DFT results

FePd$_3$ (space group Pmmn, No. 59), spiral magnetic structure, 90° turn angle; DFT (LDA); magnetic moment per atom 0.00 μB/atom; vs measured: FePd3 (phase not stated): saturation moment per atom = 1.09 μB (atomically ordered, extrapolated to 0 K and infinite field, magnetic induction)
Cd$_3$FeGe$_2$O$_8$ (space group Pmc2$_1$, No. 26); PBE+U; lattice constant a 6.578 Å; cell length b 5.251 Å; unit-cell parameter c 11.13 Å
MoRh$_6$Ga (space group P4/mmm, No. 123), +1.2% strain applied along the [100] axis; DFT-PBEsol; density of electronic states g(E) within roughly 0.2 eV on either side of the Fermi level 0.685 states/eV per atom; strain energy 2.357 meV atom⁻¹; uniaxial stress (tension positive) 4.448 GPa
In$_2$Al$_5$P$_6$As (space group R3m, No. 160); DFT (LDA); calculated lowest direct band-gap energy E$_{dir}$ 1.667 eV
HfTaZr$_2$Ge$_2$ (space group P4mm, No. 99); DFT (LDA); V/N 18.1 A^3/atom
ordered In$_{0.25}$Sc$_{0.75}$N (space group R3m, No. 160); DFT (r2SCAN); hole effective mass (harmonic mean over directions) 0.639 m₀
Cs$_2$ScAgF$_6$ (space group Fm$\bar{3}$m, No. 225); hybrid DFT (HSE06); lattice constant a 9.071 Å; volumetric mass density 4.740 g/cm³; nearest-neighbor distance averaged over all atoms 2.315 Å
ordered Zn$_{0.8}$Hg$_{0.2}$S$_{0.4}$Te$_{0.6}$ (space group Cm, No. 8); DFT-PBEsol; heat of formation -0.44 eV atom⁻¹
ZrIrCo4 (space group F-43m), +1.5% uniaxial strain along [001]; hybrid DFT (HSE06); density of electronic states g(E) within roughly 0.2 eV on either side of the Fermi level 0.448 states/eV per atom; spin polarisation of the electronic states near the Fermi level -8.03 %; largest atomic spin magnetic moment 2.154 Bohr magnetons
C$_5$H$_6$N$_2$O$_5$ (space group P$\bar{1}$, No. 2), biaxial ε$_∥$ = +2.4%, (001) plane; optB86b-vdW; calculated lowest direct band-gap energy E$_{dir}$ 2.670 eV
BaSrNiSbO$_6$ (space group F$\bar{4}$3m, No. 216), biaxial ε$_∥$ = +1%, (001) plane; PET-MAD-S 1.6 (machine-learned potential); strain energy 1.764 meV atom⁻¹; average in-plane stress (tensile positive) 2.265 GPa
Ta4Nb3W (space group P4/mmm); r²SCAN-L; density of electronic states g(E) within roughly 0.2 eV on either side of the Fermi level 1.293 states/eV per atom
ScHf$_2$Cr$_9$ (space group R$\bar{3}$m, No. 166); DFT (r2SCAN); volumetric mass density 8.595 g/cm³; nearest-neighbor distance averaged over all atoms 2.501 Å; lattice constant a 5.019 Å; unit-cell parameter c 23.11 Å; mean radius of the first coordination shell around the chromium site 2.445 Å
Cs2PbCl4 (space group C2/m); PBE0; calculated electronic band gap 4.95 eV
NaHS (space group P2$_1$/m, No. 11); DFT-PBEsol; volumetric mass density 1.871 g/cm³; nearest-neighbor distance averaged over all atoms 1.774 Å; lattice constant a 3.815 Å; cell length b 4.506 Å; unit-cell parameter c 5.869 Å; lattice parameter β (conventional cell) 99.50 deg; vs measured: a = 3.916, b = 4.454, c = 5.938 Å (4 K, neutron powder diffraction, on the paper's own axes); NaHS (R-3m): density = 1.79 g/cm³ (298 K)
ScHfSn (space group P4/nmm, No. 129); PET-MAD-S 1.6 (machine-learned potential) (remark: without LO-TO splitting); maximum zone-center phonon frequency (no LO-TO splitting) 188 cm⁻¹
TeAsI (space group C2/m, No. 12); rev-vdW-DF2; frequency of the lowest Γ-point optical mode (negative values denote imaginary frequencies) 42.71 cm⁻¹
ordered Mg$_{0.25}$Zn$_{0.25}$Hg$_{0.5}$Se$_{0.25}$Te$_{0.75}$ (space group Amm2, No. 38); PET-OMat-S (machine-learned potential); G$_H$ 15.37 GPa; Hill-averaged Young's modulus 40.52 GPa; maximum zone-centre vibrational frequency of the computational cell 257.2 cm⁻¹; ΔE vs. Pmm2 order 2.744 meV atom⁻¹; Voigt-Reuss-Hill Poisson ratio ν$_{VRH}$ 0.318; longitudinal wave velocity of the polycrystalline aggregate 3.077 km s⁻¹
Ag$_2$As$_2$S$_7$ (space group C2/m, No. 12); PET-MAD-S 1.6 (machine-learned potential); heat of formation 0.18 eV atom⁻¹
Sb$_2$S$_2$Se (space group R$\bar{3}$m, No. 166); r²SCAN+D3(BJ); CBM effective mass 0.20 m₀
Ni$_2$PtSi (space group Pmc2$_1$, No. 26), with the lattice vectors of Ni$_2$GeSi; LAK; calculated electronic band gap 0.00 eV
InGaB2N4 (space group P3m1); GW (G0W0 from r²SCAN); calculated electronic band gap 1.91 eV
ordered BeZn$_{0.5}$Cd$_{2.5}$S$_4$ (space group C2, No. 5); DFT-PBEsol; heat of formation -0.74 eV atom⁻¹
WRu$_4$Al$_3$ (space group I4/mmm, No. 139); hybrid DFT (HSE06); calculated electronic band gap 0.00 eV